Within DFT-HSE06, DyAg3Te3 (R-3) (remark: 4f levels left out) is found to have a calculated E_gap of 1.7 eV.

Ga₂GeS (I4̄2d, #122) was studied in DFT-HSE06, where its calculated E_gap equals 1.6 eV.

Within DFT-HSE06, C₈P₄N₁₂S₈ (P1̄, #2) is found to have a calculated E_gap of 4.4 eV.

Within DFT-r2SCAN, Ta₇OsGd₈O₃₂ (C2, #5) is found to have a calculated E_gap of 1.4 eV.

Sn₁₆In₁₅SbO₅₆ (R3̄m, #166) was studied in DFT-HSE06, where its calculated E_gap equals 1.7 eV.

Within r²SCANh, Mo₆La₃TlO₂₄ (P1, #1) is found to have a calculated E_gap of 3.5 eV.

polycarbon monofluoride (P6₃mc, #186) was studied in GW (G0W0 from r²SCAN), where its calculated E_gap equals 6.4 eV. Experiment gives CF (fluorographene) an optical gap of 3.8 eV (298 K, sheets dispersed in acetone, band-to-band emission peak, photoluminescence).

1T'-tungsten(IV) telluride (P2₁/m, #11) was studied in DFT-HSE06, where its calculated E_gap equals 0.0 eV. Experimentally, WTe2 (1T' monolayer, Pmn21) has a band gap of 0.06 eV (monolayer, film, doped, ARPES).

Ba6Ca5Au4Si2 (Amm2) (no spin) was studied in DFT-r2SCAN, where its calculated E_gap equals 0.0 eV.

Within DFT-HSE06, Li2Nb4O11 (C2/c) is found to have a calculated E_gap of 4.1 eV.

Within DFT-HSE06, Mo₃Hg₂I₇Br (P1̄, #2) is found to have a calculated E_gap of 2.3 eV.

Within G0W0 with spin-orbit coupling, InGeO₃ (P3̄1m, #162) is found to have a calculated E_gap of 3.5 eV.

Within HSE06 with spin-orbit coupling, W₂HgS₄ (P3̄m1, #164) is found to have a calculated E_gap of 0.3 eV.

Within DFT-HSE06, LaNaCO₄ (Pnma, #62) is found to have a calculated E_gap of 6.2 eV.

Within HSE06+D3, Al₂MgSe₄ (R3̄m, #166) is found to have a calculated E_gap of 2.3 eV.

LaMo2Si2C (P4/mmm) was studied in DFT-r2SCAN, where its calculated E_gap equals 0.0 eV.

Within DFT-HSE06, CdF₂·H₂O (P2₁, #4) is found to have a calculated E_gap of 5.8 eV.

BiCs₃S₃ (P2₁3, #198) was studied in DFT-HSE06, where its calculated E_gap equals 3.3 eV.

Within DFT-r2SCAN, Au₂Rh₂Sc₃ (I4/mmm, #139) is found to have a calculated E_gap of 0.0 eV.

Within DFT-HSE06, Be₂ZnMgTe₄ (I4̄, #82) is found to have a calculated E_gap of 2.9 eV.

Within DD-RSH-CAM with spin-orbit coupling, Al4SbSiTe3 (C2/m) is found to have a calculated E_gap of 1.4 eV.

TiZn₂ON₂ (P6₃mc, #186) was studied in DFT-HSE06, where its calculated E_gap equals 3.6 eV.

Be₂RbI₅ (P31m, #157) was studied in DFT-HSE06, where its calculated E_gap equals 4.6 eV.

Li₂Cs₃GeAs₃ (C2/m, #12) was studied in QSGW, where its calculated E_gap equals 2.1 eV.

BeWO4 (Pm-3n) was studied in DD-RSH-CAM with spin-orbit coupling, where its calculated E_gap equals 9.9 eV.

Within DFT-HSE06, dirhodium trisulfate (R3̄, #148) is found to have a calculated E_gap of 3.6 eV.

HfTa₅O₂₃P₄F₃ (P1̄, #2) was studied in DFT-HSE06, where its calculated E_gap equals 4.4 eV.

CdBrCl (Pnma, #62) was studied in DFT-HSE06, where its calculated E_gap equals 3.8 eV.

Within DFT-HSE06, PtPdSe₂ (P4₂/m, #84) is found to have a calculated E_gap of 0.6 eV.

Within DFT-r2SCAN, BiSrO₃ (P2₁/c, #14) is found to have a calculated E_gap of 0.7 eV.

Within G0W0 with spin-orbit coupling, lithium metastannate (C2/c, #15) is found to have a calculated E_gap of 5.4 eV.

Within DFT-r2SCAN, MgZn2In4Al3SnSbN12 (P1) is found to have a calculated E_gap of 1.0 eV.